Pt8Al (space group I4/mmm) (-3% uniaxial strain along [001]) was studied in GFN1-xTB (tight binding), where its V/N equals 16.4 Å^3/atom.
BaRu2SiP (space group I4mm) was studied in DFT-LDA, where its V/N equals 18.9 Å^3/atom.
211 MAX phase Cr2AlC was studied in SevenNet-0 (machine-learned potential), where its V/N equals 11.1 Å^3/atom.
ZnInF6 (space group R-3) (-1.2% uniaxial strain along [0001]) was studied in PET-OMAD-S (machine-learned potential), where its V/N equals 13.7 Å^3/atom.
InGa2TeSe2 (space group P3m1) (-2% isotropic strain within the (0001) plane) was studied in r2SCAN+D3(BJ), where its V/N equals 27.3 Å^3/atom.
Mg2InN (space group R-3m) was studied in PET-OMat-S (machine-learned potential), where its V/N equals 17.3 Å^3/atom.
Within r2SCAN meta-GGA, Lu4Si3GeO14 (space group R-3m) is found to have a V/N of 10.1 Å^3/atom.
Within GGA-PBEsol, Ti3MoCo2Si3 (space group Amm2) (-2% biaxial strain in the (001) plane) is found to have a V/N of 13.0 Å^3/atom.
Within optB88-vdW, SnGe2SSe2 (space group P3m1) is found to have a V/N of 25.3 Å^3/atom.
ordered NbGa0.5Al1.5 (space group R-3m) was studied in GGA-PBEsol, where its V/N equals 15.4 Å^3/atom.
Within PET-OMat-S (machine-learned potential), KCuH3 (space group P63/mmc) is found to have a V/N of 13.0 Å^3/atom.
alpha-AgGaO2 (space group R-3m) (+1.6% [0001] uniaxial strain) was studied in LAK, where its V/N equals 12.7 Å^3/atom. In experiments on unstrained AgGaO2 (Pna21), the volume is 13.59 Å³/atom (293 K, diffraction).